Computed values

We ran MACE-MPA-0 (machine-learned potential) on Ta₆MoW₄Co in #44 and found that its mean atomic volume is 16.6 Å3/atom.
We ran SevenNet-0 (machine-learned potential) on Ca₄Mg₂As₂BiSb in #8 (uniaxial strain ε = +0.5% along [001]) and found that its mean atomic volume is 28.7 Å3/atom.
When C40 TiSi₂ (biaxially strained by +2% in the (101̄0) plane) is calculated with r²SCAN, the mean atomic volume is 14.5 Å3/atom. Experiment gives unstrained TiSi2 (Fddd) a volume of 14.14 Å³/atom (diffraction).
We ran GGA-PBEsol on Sr₂Ca₂MgCdP₄ in #8 (uniaxial strain ε = +2% along [100]) and found that its mean atomic volume is 24.3 Å3/atom.